First-principles data

Task: estimate the MACE-MPA-0 (machine-learned potential) result for CrFe₂Ga (F-43m).
Answer: volume per atom 13 Å3/atom
As measured, CrFe2Ga (Fm-3m) has a volume of 12.35 Å³/atom (diffraction).

Task: estimate the HSE06 result for a neutral missing Y atom in HfP₃Y₂ (I4/mmm) (30-atom cell).
Answer: near-Fermi-level density of states (DOS, window half-width ≈ 0.4 eV) 0.127 states/eV per atom

Task: estimate the SOGGA result for CoFe₃La₄N₄Sn₄ (I-42m).
Answer: theoretical band gap Eg 0.0 eV

Q: What does WC give for CdCu₂Nd₂ (Cmmm)?
A: The near-Fermi-level density of states (DOS, window half-width ≈ 0.2 eV) is 2.878 states/eV per atom, the electron spin polarization in an energy window around EF is 80.90 % and the maximum site-projected spin moment is 3.693 Bohr magnetons.